First-principles data

Task: estimate the r2SCAN+rVV10 result for the reaction O-H* + O-MoO2Cl* → (O)2MoO2* + HCl (later ligand exchange; following O-H* + MoO2Cl2 → O-MoO2Cl* + HCl; the grafted Mo is bonded to one O and one OH of the surface) on amorphous InGaZnO4 with an areal OH density of 6.9 groups/nm² (1.16 nm² surface cell) (remark: one patch of a glass that a learned potential made).
Answer: d(H–Cl) at the TS (bond formed) 1.72 Å, d(O–H) at the TS (bond cleaved) 1.08 Å, d(Mo–Cl) at the TS (bond cleaved) 3.50 Å and minimum possible magnitude of the imaginary frequency at the saddle point 46 cm⁻¹

Task: estimate the rev-vdW-DF2//r2SCAN+rVV10 result for trisilylamine adsorbed on bare α-Al2O3(0001) (coverage 0.73 per nm², reacted: split into Si3NH8 (on Al and O) and H (on Al), 1 Si-H bond opened) (remark: not checked against measurements; other products may be lower).
Answer: energy change on reactive adsorption of the gas-phase molecule (negative if exothermic) -2.34 eV

Task: estimate the rev-vdW-DF2//r2SCAN+rVV10 result for the reaction La* + F* + Sn(acac)2(g) → La(acac)* + SnF(acac)(g) at a top La atom (originally bonded to 9 F) on LaF3(0001) (1.33 nm² surface cell) (remark: not checked against measurements).
Answer: reaction energy of ligand uptake -0.20 eV

Q: What does RPBE//rev-vdW-DF2 give for the reaction CH3CHCH2* → CH3CCH2* + H* on N/Ti-terminated TiN(100) (remark: not checked against measurements)?
A: The reaction energy E_rxn, non-interacting separate adsorbates is 0.93 eV.

Task: estimate the detailed balance with unit sticking on r2SCAN+rVV10//rev-vdW-DF2 result for NO/Mo(110) (remark: the same calculation in rev-vdW-DF2 missed its lab check on binding energies).
Answer: log10 k_des(200 °C) in s⁻¹ -24.9, log10 k_des(300 °C) in s⁻¹ -17.7 and log10 k_des(400 °C) in s⁻¹ -12.6

Task: estimate the r2SCAN+rVV10 result for the reaction Zr-O + H2O → Zr-OH + H-O of one molecule with one Zr-O bond in vitreous ZrSiO4 (at one typical 1.99 Å bond of the attacked ZrO8 unit, leaving O attached to 1 Si and 1 Zr, its other bond at 160° to this one) (remark: not checked against measurements; a learned potential made the glass; other bonds change too; the search is unsure in glasses with a metal).
Answer: pre-reactive complex energy relative to the separated reactants (free molecule and empty glass) -0.98 eV

Q: What does ωB97M-V//ωB97X-D3(BJ) give for the gas-phase dissociation W(NO) → W + NO (remark: not checked against measurements; a ground state's spin is unsure; spin-contaminated)?
A: The bond dissociation energy (BDE) at 0 K is 2.68 eV.

Q: What does r2SCAN-D4//ωB97X-D3(BJ) give for gaseous MoO2I⁻ (triplet, anion of: iododioxomolybdenum) (remark: the singlet is spin-contaminated, so the true gap may differ much)?
A: The relative electronic energy of the singlet (triplet = 0) is 0.10 eV.

Q: What does r2SCAN on r2SCAN+rVV10 geometries give for an m-ZrO2 (010) slab in vacuum (P21/c, 6 cation layers) (each surface carrying 1 added HF per 27 Å²) (remark: not checked against measurements)?
A: The surface formation energy (mean of both faces, relative to the crystal and free HF at 0 K) is 0.27 J m-2, the energy with respect to the bulk monoclinic (P21/c) phase and isolated HF at 0 K is 76.1 meV per cation and the mean HF uptake energy per molecule, relative to the adsorbate-free film (negative if downhill) is -1.864 eV.

Q: What does ωB97M-V//ωB97X-D3(BJ) give for gaseous NbF4(NCO) (name: tetrafluoro(isocyanato)niobium)?
A: The Nb 4d contribution to the orbital occupied by the extra electron at the optimized anion geometry is 68 %, the F 2p contribution to the orbital occupied by the extra electron at the optimized anion geometry is 15 %, the excess-electron orbital weight outside the occupied free-atom shells (relaxed anion) is 8 % and the root-mean-square radius of the excess electron's orbital at the optimized anion geometry is 1.6 Å.

Task: estimate the r2SCAN+rVV10//rev-vdW-DF2 result for the elementary step SiH3* → SiH2* + H* at the Si/Ti-terminated (0001) surface of Ti5Si3 (remark: the same calculation in rev-vdW-DF2 missed its lab check; run without spin, with rev-vdW-DF2's change with spin added; the program warned about an electronic state).
Answer: ETS − EIS, with the adsorbed reactant as initial state 0.68 eV

Task: estimate the rev-vdW-DF2 result for Ni12P5 (I4/m) (remark: has imaginary modes).
Answer: cell volume per atom 11.0 Å³ per atom
As measured, it has a volume of 11.15 Å³/atom (diffraction).

Q: What does HSE06-D3(BJ)//r2SCAN+rVV10 give for the etch step (*O)3TiF + HCl(g) → (*O)2TiClF···*OH (HCl adding across the Ti-O back bond; Ti in place of the reacting Si atom) on α-cristobalite SiO2(101) with 4.9 single silanols per nm² (1.63 nm² cell) (remark: not checked against measurements)?
A: The reactant adsorption energy (negative if bound) is -0.49 eV, the reaction energy from separated reactants to product is -0.32 eV and the reaction energy ΔE at the best site identified (product minus isolated reactants) is -0.70 eV.

Q: What does r2SCAN give for Ru self-diffusion in bulk hcp Ru (remark: this method missed its lab check)?
A: The activation enthalpy of diffusion, including any defect formation enthalpy is 5.27 eV.

Task: estimate the HSE06 result for the point defect Y_Si in beta-Si3N4 (P63/m) (total magnetic moment 1 μB for q = 0 and 0 μB for q = -1) (remark: from an extrapolated curve; such barriers missed their lab check, and real ones can be far lower).
Answer: classical activation energy for hole capture at charge -1, from the CC diagram 0.00 eV and Marcus activation energy for hole capture by the defect in charge state -1 0.00 eV

Q: What does rev-vdW-DF2 give for HCO(ads) on the mixed Ni–Si termination of NiSi(010) (unit cell edges b < a < c) (remark: this method missed its lab check)?
A: The formation energy w.r.t. CH4(g) + H2O(g) + H2(g) is 0.72 eV.

Task: estimate the RPBE on rescaled rev-vdW-DF2 geometries result for Ru in place of one Sc atom 4.8 Å below the Sc-terminated ScSi(010) surface (axes c < a < b) (remark: the same calculation in rev-vdW-DF2 missed its lab check on pure metals; run without spin, though it may be magnetic).
Answer: ΔE_sub (Ru from Ru(s), Sc to Sc(s)) 1.66 eV

Task: estimate the RPBE result for a regular Al-O bond near the interface of amorphous Al2O3 on amorphous In3GaZn2O8 (0.0 Å into the amorphous Al2O3 from interface 1, total charge 0, reaction: among the atoms of Al-O + HF, a step that breaks Zn-O, Zn-O, O-H, O-Al and Al-O and forms Ga-O, Zn-O, Zn-O, Zn-O, O-H and Al-O) (remark: one path at one site in one model; may include a change elsewhere in the stack; not checked against measurements).
Answer: EFS − EIS -0.14 eV

Q: What does HSE06 on r2SCAN geometries give for Si self-interstitial at the Si-core basal 90° Shockley partial in SiC (P63mc) (4H polytype, Burgers vector 1/3⟨1-100⟩, line along ⟨11-20⟩, glide plane (0001), core structure: glide set, with the double-period reconstruction, one defect per 12.3 Å of line) (remark: not checked against measurements)?
A: The ε(+2/0) − E_VBM in the bulk is 2.17 eV.

Q: What does r2SCAN-D4//ωB97X-D3(BJ) give for the gas-phase dissociative electron attachment e⁻ + SbH(NHMe)2 → SbH(NHMe) + NHMe⁻ (remark: not checked against measurements)?
A: The 0 K thermochemical limit for the reaction is 1.94 eV.

Q: What does r2SCAN with semicore states give for an O atom (bonded to 3 In and 1 Ga at 1.92 to 2.44 Å) in a-InGaZnO (In:Ga:Zn = 4:1:1) (defect-free quenched configuration #2) (remark: such values missed their lab check; a learned potential made the glass)?
A: The nuclear quadrupole coupling constant C_Q of ¹⁷O is -1.98 MHz.

Q: What does rev-vdW-DF2//r2SCAN+rVV10 give for the etch step (*Si)2(*SiCl)Si• + C2F6(g) → (*Si)2(*SiCl)SiF + CF3(CF2)(g) (the dangling bond taking F from C2F6) on Si(100)-(2×1), with one Cl on each dimer atom (1.18 nm² cell) (remark: not checked against measurements)?
A: The adsorption energy before reaction (negative if bound) is -0.20 eV, the reaction energy from the separated reactants to the separated products is -0.37 eV, the energy change from the separated reactants to the products as adsorbed, desorption not included is -0.58 eV and the reaction energy of the product desorption step is 0.21 eV.

Task: estimate the transition-state theory on optB88-vdW//r2SCAN+rVV10 result for the reaction [C4H9S]* + MoO2Cl2 → Cl* + [C4H9S]MoO2Cl at a full inhibitor layer of butanethiol (bound by BuSH → C4H9S* + ½ H2; 6.1 per nm²) on Co (0001), bare (supercell area 1.47 nm², p_gas = 10 Pa) (remark: not checked against measurements; from a constrained structure, not a true saddle; the separated products may be too high; the top may be a constrained point on the way into the layer; with estimated vibrations).
Answer: lg(r_net / s⁻¹) per site, competing pathways excluded, T = 250 °C -22.4, lg(r_net / s⁻¹) per site, competing pathways excluded, T = 400 °C -17.5 and lg(r_net / s⁻¹) per site, competing pathways excluded, T = 550 °C -14.3

Task: estimate the HSE06 on r2SCAN geometries result for an In atom (neighbours O at 2.13, 2.17, 2.18, 2.18, 2.28 and 2.47 Å; nearest metal In at 3.09 Å; 4.49 Å from the defect) at an O vacancy (charge +1; the missing O was bonded to 2 In, 1 Ga and 1 Zn; nearest metals Ga at 1.8 Å, Zn at 1.9 Å, In at 2.7 Å, In at 2.7 Å and Zn at 3.3 Å) in a-InGaZnO (In:Ga:Zn = 2:1:2) (remark: a learned potential made the glass; this form is never the stable one in HSE06).
Answer: local s spin magnetization inside the PAW sphere 0.002 electrons, on-site p spin magnetisation within the PAW radius 0.001 electrons and spin-up minus spin-down d occupation in the atom's PAW sphere 0.001 electrons